Q: What does PET-OMat-S (machine-learned potential) give for Rb2Pt3Se4 [Fmmm]?
A: The atomic volume is 29.3 Å3/atom.

Task: estimate the r2SCAN result for TiPd2Al [P63/mmc].
Answer: atomic volume 15.8 Å3/atom

Task: estimate the PBEsol result for UCo2Pt2Sn [Imm2] (superlattice with 1/1 periodicity) (remark: doubtful).
Answer: atomic volume 15.7 Å3/atom

Q: What does PBEsol give for SrMg2Cu [Cmcm]?
A: The atomic volume is 24.4 Å3/atom.

Task: estimate the MACE-MPA-0 (machine-learned potential) result for MgLaGa4 [F-43m].
Answer: atomic volume 20.9 Å3/atom

Q: What does SevenNet-l3i5 (machine-learned potential) give for BaSrAu2Si2 [P-6m2] (superlattice with 2/2 periodicity)?
A: The atomic volume is 26.5 Å3/atom.

Q: What does HSE06 give for germanium diselenide [I-42d]?
A: The atomic volume is 28.5 Å3/atom.

Q: What does WC give for CrCu2In [Fm-3m]?
A: The atomic volume is 14.3 Å3/atom.

Q: What does SG4 give for BaMg2Sb2 [I4/mmm]?
A: The atomic volume is 29.6 Å3/atom.
Measurements on BaMg2Sb2 (P-3m1) find a volume of 31.92 Å³/atom (diffraction).

Q: What does r2SCAN+rVV10 give for Ta2NiRh [P2/m] (4 + 4 superlattice)?
A: The atomic volume is 14.8 Å3/atom.

Task: estimate the PBEsol result for ZrTiIr4Cu2 [P4/mmm] (superlattice with 1/1 periodicity).
Answer: atomic volume 14.2 Å3/atom

Task: estimate the r2SCAN result for AgCuZrS3 [Cmcm].
Answer: atomic volume 18.6 Å3/atom

Q: What does optPBE-vdW give for W6SnPb [Pm-3] (superlattice with 1/1 periodicity)?
A: The atomic volume is 17.4 Å3/atom.

Q: What does r2SCAN give for Fe3Ru [P63/mmc]?
A: The atomic volume is 10.8 Å3/atom.

Q: What does MACE-MPA-0 (machine-learned potential) give for Nb2CrIr [P4/mmm]?
A: The atomic volume is 15.6 Å3/atom.

Q: What does r2SCAN+D3(BJ) give for 1T-hafnium disulfide?
A: The atomic volume is 22.4 Å3/atom.